DFT results

PBEsol gives W6PtRh (space group P4/mmm, No. 123) (under 3 GPa) a mean atomic volume of 15 Å^3/atom. PET-OMat-S (machine-learned potential) predicts that Nb2C (space group P-3m1, No. 164) has a mean atomic volume of 14 Å^3/atom. r²SCAN predicts that Hf2Sn (space group I4/mmm, No. 139) has a mean atomic volume of 22 Å^3/atom. MS0 gives SrB6 (space group Pm-3m, No. 221) a mean atomic volume of 10 Å^3/atom. BEEF-vdW predicts that Al2P4N3As3 (space group Amm2, No. 38) has a mean atomic volume of 19 Å^3/atom. PBEsol gives MgCuSTe (space group P4/mmm, No. 123) (under 4.5 GPa) a mean atomic volume of 18 Å^3/atom. PET-OMAD-S (machine-learned potential) predicts that BaSrHgSn (space group F-43m, No. 216) has a mean atomic volume of 33 Å^3/atom. MACE-MPA-0 (machine-learned potential) gives beta-Co a mean atomic volume of 11 Å^3/atom. In the lab, Co (Fm-3m) shows a volume of 11.13 Å³/atom (diffraction). TM predicts that TiW2Al6 (space group C222) (at 6 GPa) has a mean atomic volume of 15 Å^3/atom. r²SCAN gives CaCu2TiS4 (space group I222, No. 23) (under 3 GPa) a mean atomic volume of 19 Å^3/atom. PBEsol predicts that Tl3PoF (space group Pm-3m) has a mean atomic volume of 28 Å^3/atom. PBEsol predicts that NiCr2SnO6 (space group R3, No. 146) has a mean atomic volume of 10 Å^3/atom.